Simulation summary

Formula & Space group & Case & experiment & Functional & Mean atomic volume [Å³/atom] \\
\hline
A15 IrNb3 & - & - & volume = 16.92 Å³/atom (diffraction) & DFT (PBE) & 17.1 \\
ordered ZnTe0.75Se0.25 & P-43m & - & - & DFT (PBEsol) & 26.5 \\
D022 Al3Ti & - & +0.8% strain applied along the [001] axis & - & DFT (PBE) & 16.0 \\
ordered Ta0.5Nb0.5Mo & P4/mmm & - & - & PET-OMAD-S (machine-learned potential) & 16.3 \\
NRuW & P4/nmm & - & - & r2SCAN meta-GGA & 11.5 \\
fcc Cu & - & - & volume = 11.79 Å³/atom (293 K, diffraction) & DFT (PBEsol) & 11.4 \\
ordered Ti0.5Zr0.5N & P-6m2 & - & - & r2SCAN meta-GGA & 10.8 \\
CuKNa2O2 & I4mm & under 4 GPa pressure & - & PET-OMat-S+D3(BJ) (machine-learned potential) & 14.9 \\
GeMgN2 & P3m1 & ε_biax = -0.75% in the (0001) plane & - & DFT (PBEsol) & 11.8 \\
CTiW & R3m & - & - & SevenNet-l3i5 (machine-learned potential) & 12.6 \\
N2TaV & P-6m2 & - & - & DFT (PBE) & 9.9 \\
CaAl2Si2-type BaMg2As2 & P-3m1 & - & - & PET-OMAD-S (machine-learned potential) & 26.5 \\